First-principles data

MACE-MPA-0 (machine-learned potential) gives Y₃Tl₃S₃TeSe₂ (Cm) a bulk modulus of 31 GPa.

In the lab, Sc0.25Al0.75N (alloy, wurtzite, P63mc) shows a static permittivity of 22 (film, along c, 300 K, capacitance-voltage). r2SCAN gives ScAl₃N₄ (scandium aluminum nitride) (R3m) (+1.5% biaxial strain in the (0001) plane) an εs of 9.7.

PBEsol predicts that intermetallic TiPdCu (I4mm) has a bulk modulus of 175 GPa.

r2SCAN predicts that K₂NaInI₄ (potassium sodium indium iodide) (P2/m) (+1.5% uniaxial strain along [010]) has an E_strained − E_unstrained of 0.367 meV per atom and a stress along the uniaxial loading direction (positive for tension) of 0.187 GPa.